We ran r2SCAN meta-GGA on Y3NiCu2Al3 (space group P-62m, hexagonal) and found that its cell volume per atom is 18.7 A^3/atom.
When orthorhombic perovskite MgTiO3 (space group Pnma, orthorhombic) is calculated with Hartree-Fock, the cell volume per atom is 9.8 A^3/atom. In the lab, MgTiO3 (R-3) shows a volume of 10.25 Å³/atom (diffraction).
When Nb4V2CN5 (space group P3m1, trigonal) is calculated with PET-OMAD-S (machine-learned potential), the lowest zone-centre optic mode frequency (negative when imaginary) is 81.92 cm⁻¹.
We ran vdW-DF-cx on LaCuBi2 (space group P4/nmm, tetragonal) and found that its theoretical E_gap is 0.00 eV.
We ran DFT (PBEsol) on In3Ga5P8 (space group P3m1) and found that its lowest zone-centre optic mode frequency (negative when imaginary) is 31.62 cm⁻¹.
We ran DFT (PBEsol) on Co5Ga (space group Cmmm, orthorhombic) and found that its bulk modulus B is 213 GPa.
We ran AM05 on FeNi4 (space group Immm, orthorhombic) (+3% biaxial strain in the (100) plane) and found that its total magnetic moment per atom is 1.05 μB/atom. Experiment gives unstrained Fe0.2Ni0.8 (alloy, Fm-3m) a saturation moment per atom of 1.04 μB.
We ran r2SCAN+rVV10 on PbO (space group Pnma, orthorhombic) (-1% biaxial strain in the (100) plane) and found that its cell volume per atom is 18.5 A^3/atom. In the lab, unstrained PbO (P4/nmm) shows a volume of 19.67 Å³/atom (182 K, diffraction).
When NaHSe (space group P21/m) is calculated with DD-RSH-CAM, the theoretical lowest direct bandgap is 4.467 eV.
When HfW3B4 (space group Pmm2, orthorhombic) is calculated with HSE06 hybrid DFT, the theoretical E_gap is 0.00 eV.
We ran PET-MAD-S 1.6 (machine-learned potential) on Ta2WGe2Si4 (space group C222, orthorhombic) and found that its cell volume per atom is 14.4 A^3/atom.
When MnTiNbAu (space group P4mm, tetragonal) is calculated with DFT (PBEsol), the mean density of states in a window of roughly ±0.2 eV centred on EF is 0.806 states/eV per atom, the Fermi velocity averaged over the Fermi surface is 2.988 10⁵ m/s, the spin polarization P close to the Fermi level is -25.61 %, the GH is 63.19 GPa, the VRH Young's modulus is 167.1 GPa and the elastic tensor component C11 is 211.4 GPa.
When Sn7Ge3Pb2 (space group P3m1) is calculated with DFT-LDA, the cell volume per atom is 32.3 A^3/atom.
When Zr2NiSn (space group P2_1/m, monoclinic) is calculated with HSE06 hybrid DFT, the theoretical E_gap is 0.00 eV.
When Ba2SeS2 (space group C2/m) is calculated with PET-MAD-S 1.6 (machine-learned potential), the cell volume per atom is 31.3 A^3/atom.
We ran HSE06 hybrid DFT on Ti3Fe2Ga3 (space group P-62m, hexagonal) and found that its theoretical E_gap is 0.00 eV.
We ran rVV10 on HfTiAsP (space group P-6m2, hexagonal) (remark: doubtful: it includes the strain energy of another functional's geometry) and found that its E_form is -1.05 eV/atom.
When MgZr2Sn (space group P4/mmm, tetragonal) is calculated with SCAN, the theoretical E_gap is 0.00 eV.
We ran PBEsol+DMFT on WV2S6 (space group R-3, rhombohedral) and found that its maximum dynamically screened moment of a d shell in the paramagnetic state is 0.529 μ_B, its maximum instantaneous local moment of a d shell is 1.903 μ_B and its ratio of the quasiparticle effective mass to the band mass is 1.401.
We ran DFT (PBEsol) on Hg2InAlI4 (space group P1) (+0.75% biaxial strain in the (001) plane) and found that its a-axis lattice constant is 6.775 angstrom, its unit-cell edge length b is 6.885 angstrom, its lattice parameter c is 7.316 angstrom, its crystallographic density Dx is 5.877 g/cm³, its mean distance to the closest neighbouring atom is 2.753 angstrom and its minimum first-shell distance around Al is 2.535 angstrom.
We ran HISS+SOC on Hg3In3As2PSe3 (space group Cm) (+4.5% biaxial strain in the (010) plane) and found that its theoretical E_gap is 0.24 eV.
We ran DFT (PBEsol) on NiAs-type MgTe (+4.5% shear strain between [1-100] and [11-20]) and found that its lowest zone-centre optic mode frequency (negative when imaginary) is 93.28 cm⁻¹, its average ε∞ is 9.059 and its n∞ (orientational average) is 3.010.
When WPt (space group Pmma, orthorhombic) is calculated with EAM (force field), the cell volume per atom is 16.8 A^3/atom.
When Ga3AlAs4 (space group P3m1, trigonal) is calculated with WC, the theoretical lowest direct bandgap is 0.533 eV. When Ga0.75Al0.25As (alloy, F-43m) is measured, the band gap is 1.81 eV (film, 300 K, direct, reflectivity).
When Rb2ZnI3Cl (space group Immm, orthorhombic) is calculated with r2SCAN meta-GGA, the lowest zone-centre optic mode frequency (negative when imaginary) is -60.21 cm⁻¹, the average ε∞ is 3.531 and the n∞ (orientational average) is 1.879.
When In2SnBi2 (space group C2/m, monoclinic) is calculated with DFT (PBEsol), the a-axis lattice constant is 9.440 angstrom, the unit-cell edge length b is 5.537 angstrom, the lattice parameter c is 11.43 angstrom, the crystallographic density Dx is 9.005 g/cm³, the mean distance to the closest neighbouring atom is 3.152 angstrom and the conventional unit-cell parameter β is 108.8 degrees.
We ran HISS on Li7TaO6 (space group R3, rhombohedral) (+2.4% biaxial strain in the (0001) plane) and found that its theoretical E_gap is 6.87 eV.
We ran N12 on Ti6SeO5 (space group P-62m, hexagonal) (+2% biaxial strain in the (10-10) plane) (remark: without LO-TO splitting) and found that its ω_max(Γ) is 460 cm⁻¹.
When Al2SbBi (space group I-42d, tetragonal) is calculated with PET-OMAD-S (machine-learned potential), the cell volume per atom is 30.5 A^3/atom.
We ran PET-OMat-S (machine-learned potential) on Pb4SSe2Te (space group R3m) (+3% biaxial strain in the (11-20) plane) and found that its strain energy is 9.075 meV atom⁻¹ and its average in-plane stress (tensile positive) is 1.467 GPa.
When B2 AuMg (space group Pm-3m, cubic) (+2.25% biaxial strain in the (001) plane) is calculated with WC, the cell volume per atom is 17.9 A^3/atom. In the lab, unstrained AuMg (Pm-3m) shows a volume of 17.48 Å³/atom (diffraction).
When Mg2ZnCdPt2O8 (space group Imm2) is calculated with AM05, the me* is 0.48 m_e.